At the SCAN level, orthorhombic TlKS [Pnma] shows a calculated smallest valence-to-conduction band gap at the same k-point of 1.560 eV. According to HSE06, tetragonal CsPbBr$_3$ [P4/mbm] (under uniaxial strain of -3% in the [001] direction) has a calculated smallest valence-to-conduction band gap at the same k-point of 2.500 eV, a harmonic mean of the directional hole effective masses of 0.200 m_0, an E$_{strained}$ − E$_{unstrained}$ of 5.641 meV atom⁻¹ and a uniaxial stress (tension positive) of -1.389 GPa. In experiments on unstrained CsPbBr3 (Pnma), the hole mass is 0.24 m_e (single crystal, angle-resolved photoelectron spectroscopy). At the rVV10 level, monoclinic C$_3$H$_6$N$_2$S [P2$_1$/c] (remark: doubtful: the cells may differ in a second way, such as a distortion that only some of them made, so their differences needn't come from the stated change) shows a calculated smallest valence-to-conduction band gap at the same k-point of 3.444 eV. According to HSE06, tetragonal Cs$_2$SnH$_5$F [I4mm] (cell parameters taken from Rb$_2$SnH$_5$F) has a calculated smallest valence-to-conduction band gap at the same k-point of 3.635 eV and a median energy of optical transitions of 9.405 eV. According to mBJ+SOC, B1 BaO has a calculated smallest valence-to-conduction band gap at the same k-point of 3.390 eV. As measured, it has a smallest direct gap of 3.98 eV (NaCl type, single crystal, 2 K, direct gap at X point). At the rVV10 level, trigonal ordered Ga$_{0.875}$Al$_{0.125}$Te [P3m1] (remark: doubtful: the gap is so narrow that the bands may be crossed or inverted) shows a calculated smallest valence-to-conduction band gap at the same k-point of 0.228 eV. At the r2SCAN level, Cd3SbBr3 [Pm] shows a calculated smallest valence-to-conduction band gap at the same k-point of 1.043 eV. According to LDA, NaAlSiTe4 [I-4] has a calculated smallest valence-to-conduction band gap at the same k-point of 1.809 eV. According to HSE06+D3, monoclinic S [C2/c] has a calculated smallest valence-to-conduction band gap at the same k-point of 3.418 eV and a harmonic mean of the directional hole effective masses of 2.240 m_0. According to LDA, monoclinic SbGa$_3$Se$_4$Te$_2$ [Cm] (+1.6% strain along [100], no Poisson relaxation) has a calculated smallest valence-to-conduction band gap at the same k-point of 0.863 eV. According to PBEsol, tetragonal PbZn$_4$S$_5$ [I$\bar{4}$m2] has a calculated smallest valence-to-conduction band gap at the same k-point of 1.699 eV. According to r2SCANh, tetragonal Na$_2$PbF$_2$I$_4$ [I4/mmm] has a calculated smallest valence-to-conduction band gap at the same k-point of 1.062 eV. At the B3LYP level, monoclinic As$_4$Te$_5$ [P2$_1$/m] (at 1.5 GPa) shows a calculated smallest valence-to-conduction band gap at the same k-point of 1.670 eV. According to HSE06, tetragonal Zn$_2$Cd$_2$SSe$_3$ [P$\bar{4}$2$_1$m] has a calculated smallest valence-to-conduction band gap at the same k-point of 1.974 eV and a median energy of optical transitions of 6.561 eV. According to r2SCAN, orthorhombic BaSrPb$_4$O$_6$ [Amm2] has a calculated smallest valence-to-conduction band gap at the same k-point of 1.753 eV. At the DD-RSH-CAM level, cubic CO$_2$ [Pa$\bar{3}$] (at 1.5 GPa) shows a calculated smallest valence-to-conduction band gap at the same k-point of 12.50 eV. According to LDA, monoclinic C$_8$H$_2$Cl$_4$O$_4$ [C2/m] (at 4.5 GPa) has a calculated smallest valence-to-conduction band gap at the same k-point of 3.160 eV. According to HSE06, In3AlAs2Sb2 [P-4m2] (+3.6% uniaxial strain along [100]) has a calculated smallest valence-to-conduction band gap at the same k-point of 0.385 eV. At the HSE06 level, orthorhombic Ba$_3$SrNi$_4$O$_8$ [Imm2] shows a calculated smallest valence-to-conduction band gap at the same k-point of 2.939 eV. According to HSEsol, a two-dimensional structure of GeBiSbTe₄ (+1.2% in-plane biaxial strain) has a calculated smallest valence-to-conduction band gap at the same k-point of 0.661 eV. At the HSE06 level, PbGe7SeTe7 [Cm] shows a calculated smallest valence-to-conduction band gap at the same k-point of 0.723 eV. According to HSE06+D3(BJ), rhombohedral TiSn$_2$S$_6$ [R$\bar{3}$] has a calculated smallest valence-to-conduction band gap at the same k-point of 1.269 eV. According to HSE06, trigonal MgCdHg$_2$Se$_4$ [P3m1] (-3% (0001) biaxial strain, out-of-plane dimension fixed) has a calculated smallest valence-to-conduction band gap at the same k-point of 0.622 eV. At the LDA level, monoclinic Mg$_2$CdO$_3$ [P2/m] shows a calculated smallest valence-to-conduction band gap at the same k-point of 1.717 eV. At the PBEsol0 level, tetragonal ZnIn$_2$PbAs$_4$ [I$\bar{4}$2m] shows a calculated smallest valence-to-conduction band gap at the same k-point of 0.396 eV. According to vdW-DF, hexagonal HgSnSeTe [P6$_3$mc] has a calculated smallest valence-to-conduction band gap at the same k-point of 0.555 eV. At the r2SCAN level, chalcopyrite CdSnP$_2$ [I$\bar{4}$2d] shows a calculated smallest valence-to-conduction band gap at the same k-point of 0.787 eV. When it is measured, the band gap is 1.2 eV. According to HSE06, Ge4SSeTe2 [C2/m] has a calculated smallest valence-to-conduction band gap at the same k-point of 0.392 eV. At the HISS level, N-Nb$_2$O$_5$ [C2/m] (+2% equibiaxial strain in (001)) shows a calculated smallest valence-to-conduction band gap at the same k-point of 4.169 eV, a harmonic mean of the directional hole effective masses of 8.703 m_0, an E$_{strained}$ − E$_{unstrained}$ of 15.16 meV atom⁻¹ and an average of the two in-plane principal stresses (tension taken as positive) of 8.401 GPa. In the lab, unstrained Nb2O5 (orthorhombic, Pbam) shows a band gap of 3.5 eV. At the PBE0 level, trigonal La$_3$YLu$_2$O$_9$ [P3m1] shows a calculated smallest valence-to-conduction band gap at the same k-point of 6.295 eV. According to GW (G0W0@PBEsol), C38H22 [P21/c] (at 2 GPa) has a calculated smallest valence-to-conduction band gap at the same k-point of 2.516 eV. At the HSE12s level, KTlO [C2/m] (+1.6% uniaxial strain along [100], other dimensions held) shows a calculated smallest valence-to-conduction band gap at the same k-point of 2.555 eV.